Simulation summary

Ca2ZrMnO6 in Fm-3m / PBEsol+U (remark: not the ground state) / highest spin moment of any atom 2.926 μ_B
Al5AsSb4 in R3m, -2.4% biaxial strain in the (0001) plane, other dimensions held / LMBJ / calculated band gap E_g 1.12 eV
AuAs in Imma, on the lattice of AuP / OFR2 / density of states within about 0.2 eV of the Fermi energy 0.012 states/eV per atom
InAl5AsSb5 in P3m1 / PBEsol / calculated minimum direct energy gap 0.478 eV
zinc metasilicate ilmenite, at 2.5 GPa / PBEsol / cell volume per atom 8.9 Å³ per atom; vs experiment: ZnSiO3 (C2/c) at ambient pressure: volume 11.05 Å³/atom (diffraction)
Ta2Ru6Al3Zn in I4mm / r2SCAN / ΔE_f -0.61 eV per atom
Sn2O3 (tin sesquioxide) in C2/m, +2% biaxial strain in the (001) plane, other dimensions held / LDA / strain energy E_s 6.619 meV/atom / half-trace of the in-plane stress tensor (compression negative) 3.398 GPa
Ir5Si in Cmmm / MS-B86bl (remark: doubtful: it includes the strain energy of another functional's geometry) / ΔE_f -0.08 eV per atom
h-boron nitride, +1.5% shear strain between [1-100] and [0001] / vdW-DF3-opt2 / calculated minimum direct energy gap 4.511 eV; vs experiment: BN (hexagonal (layered), P63/mmc): smallest direct gap 6.42 eV (film, 300 K, photocurrent excitation spectroscopy)
BaAgAuSe2 in Cmme / r2SCAN+SOC / conduction-band effective mass 0.33 m_0
SnGe5C2 in R3m / GFN1-xTB (tight binding) / C33 139.9 GPa / C44 23.67 GPa / isotropic Poisson ratio (VRH) 0.303 / longitudinal wave speed c_L in a polycrystal 4.344 km s⁻¹ / v_t (polycrystal) 2.309 km s⁻¹ / Debye temperature derived from elastic moduli 286.0 K
Co2AlSi in Fm-3m / MACE-MPA-0 (machine-learned potential) (remark: without LO-TO splitting) / highest-frequency Γ mode without LO–TO splitting 362 cm⁻¹
Ag2HgSnS2Te2 in Fmm2 / r2SCAN (remark: without LO-TO splitting) / highest-frequency Γ mode without LO–TO splitting 295 cm⁻¹
Sc2InAl2N5 in R-3m / r2SCAN (remark: doubtful: the k-mesh, or the interpolation on it, may be too coarse) / isotropic average of the lattice thermal conductivity tensor at 300 K 10.24 W/m-K / lattice thermal conductivity κ_L along c at 300 K 6.188 W/m-K / lattice thermal conductivity (κ_xx + κ_yy + κ_zz)/3 at 300 K with one isotope per element 10.24 W/m-K
InGaBP3 in P3m1, +0.5% biaxial strain in the (0001) plane / HSE06 / cell volume per atom 19.1 Å³ per atom
Li3BiS4 in I-42m / HSE06 / calculated band gap E_g 2.11 eV